tetragonal HgInGaSnP₄ [I-4] was studied in HSEsol, where its mean atomic volume equals 23.4 Å³/atom.

Within HSE06+D3, Rb3Li2ZnAsTe2 [Pmmn] is found to have a calculated band-gap energy of 1.99 eV.

Within r2SCAN+U, triclinic La₁₆Ni₇CrO₂₄F₁₆ [P-1] is found to have a calculated band-gap energy of 2.01 eV.

hexagonal NaGeN [P6₃mc] was studied in r2SCAN+rVV10, where its net magnetic moment μ equals 0.00 Bohr magnetons per atom.

Within r2SCAN, the (103) face of orthorhombic Na₃Ca₂TaO₆ [Fddd] (remark: on (103), nearest to O) is found to have a ΔE‡_diss from H₂(g) (r²SCAN) of 0.05 eV, an activation barrier E_a for H₂(ads) dissociation calculated with the r2SCAN functional of 0.13 eV and a r2SCAN TS energy for H₂ dissociation relative to the gas-phase molecule and clean surface of 0.05 eV.

Within r2SCAN, the (116) surface of Sc2NiAl4Ge2 [I4/mmm] (no spin) is found to have a work function of 4.19 eV.

hexagonal Nb₂Co₃Ge [P6₃/mmc] was studied in r2SCAN, where its calculated band-gap energy equals 0.00 eV.

Within r2SCAN0, triclinic MnAl₇F₂₄ [P-1] is found to have a mean atomic volume of 10.8 Å³/atom.

Within r2SCAN+rVV10, cubic NaGa₃Te₅ [P2₁3] is found to have a mean atomic volume of 30.0 Å³/atom. Experimentally, NaGa3Te5 (R32) has a volume of 30.28 Å³/atom (diffraction).

Within r2SCAN, hexagonal MnNiSi [P-62m] (remark: the magnetic order is undecided) is found to have a net magnetic moment μ of 1.09 Bohr magnetons per atom. Experiment gives MnNiSi (Pnma) a net moment of 0.873 μB/atom.

Within r2SCAN, Sc7GaN7 [P3m1] is found to have a bulk modulus B of 183 GPa.

Within r2SCAN, hydrogen at an interstitial site in tetragonal TiVC₂ [I4₁/amd] is found to have an interstitial hydrogen binding energy of -1.45 eV, a ΔV on adding one H atom of 3.5 Å^3 and a change in total cell magnetisation on addition of one hydrogen atom of 0.00 Bohr magnetons.